Compound, Symmetry, Case, Method, Remark, Result, observed
NiAs-type SnCu, -, -, GAM, -, density of states within about 0.2 eV of the Fermi level 0.353 states/eV per atom; mean Fermi velocity 11.51 10⁵ m/s, -
C2BrNO, "P-1, no. 2", at a pressure of 4.5 GPa, HSE06+D3, -, longest distance from O to its first shell of neighbours 1.193 Å; change in volume -26.73 %, -
Ca2MgO3, "P-3m1, no. 164", -, r²SCAN, without LO-TO splitting, highest zone-center phonon 571 cm⁻¹, -
YAlHfN2, "C2/m, no. 12", -, r²SCAN+D3(BJ), -, mean distance from Al to its 3 nearest neighbours 2.074 Å; mean distance from Y to its 3 nearest neighbours 2.454 Å, -
Sr2AuAs, Fm-3m, -, GGA-PBEsol, -, volume 26 Å³ per atom, -
PdPtNi2, "P4/mmm, no. 123", -, HSE06, -, magnetic moment 0.8 μB per atom, -
LaAlCl6, "Fm-3m, no. 225", -, AM05, -, volume 33 Å³ per atom, -
BaSrPb2O6, Imm2, -, HISS, -, theoretical band gap 1.3 eV, -
InSbGeTe4, "R3m, no. 160", -, r²SCAN+rVV10, -, lattice constant a 4.252 Å; lattice constant c 40.67 Å; density 6.411 g/cm³; mean distance to the nearest neighbour 2.944 Å, InSbGeTe4 (trigonal): density = 6.4722 g/cm³ (X-ray density from lattice parameters)
YInCu, "I4mm, no. 107", -, GGA-PBEsol, -, density of states within about 0.2 eV of the Fermi level 0.701 states/eV per atom; mean Fermi velocity 4.537 10⁵ m/s; shear modulus (Hill average) 36.57 GPa; Young's modulus (Hill average) 94.25 GPa; elastic constant C11 100.6 GPa; elastic constant C12 54.61 GPa, -
Ag2B2STe2Se, "C2, no. 5", -, GGA-PBEsol, -, electron effective mass 0.23 electron masses, -
Cs3Ag3P2, "R-3m, no. 166", -, LDA, -, formation energy -0.4 eV per atom, -
Ca2ZrMnO6, "Fm-3m, no. 225", -, PET-OMat-S (machine-learned potential), not the ground state, shear modulus (Hill average) 46.78 GPa; Young's modulus (Hill average) 128.2 GPa; elastic constant C11 330.1 GPa; elastic constant C12 81.03 GPa; elastic constant C44 20.83 GPa; Poisson's ratio (Hill average) 0.370, -
CuYGe, "P6_3mc, no. 186", -, HISS, -, bulk modulus 80 GPa, -
MgAl2Se4, "I-42m, no. 121", -, r²SCAN+D3(BJ)-ATM, without LO-TO splitting, highest zone-center phonon 422 cm⁻¹, -
SrPt3Si2, "P6/mmm, no. 191", -, rSCAN, -, formation energy -0.9 eV per atom, -
HfTa2C2, "Immm, no. 71", -, r²SCAN, -, lattice constant a 3.208 Å; lattice constant b 4.337 Å; lattice constant c 9.833 Å; density 13.70 g/cm³; mean distance to the nearest neighbour 2.199 Å; mean distance from Ta to its 4 nearest neighbours 2.176 Å, -
antifluorite K2S, -, -, GGA-PBEsol, -, volume 33 Å³ per atom, volume = 33.65 Å³/atom (diffraction)
LaAgPt2Tl2, "Cccm, no. 66", -, GGA-PBEsol, -, volume 22 Å³ per atom, -
Sr2PtAu3, R-3m, -, HSE06, -, lowest optical phonon at the zone centre (negative if imaginary) 57.68 cm⁻¹, -
Pd5CdAs, "P4/mmm, no. 123", lattice parameters set to Pd5InAs values, rVV10, -, density of states within about 0.2 eV of the Fermi level 0.367 states/eV per atom, -
TaAl, "Cmmm, no. 65", -, GGA-PBEsol, -, volume 16 Å³ per atom, -
Ba2MgBi2, "Cmc2_1, no. 36", -, GGA-PBEsol, -, formation energy -0.9 eV per atom, -
Rb2SnGeSbBi, "Cm, no. 8", -, HISS, -, energy of mixing from Rb2Sn2SbBi and Rb2Ge2SbBi in the P3m1 structure 8.632 meV/atom, -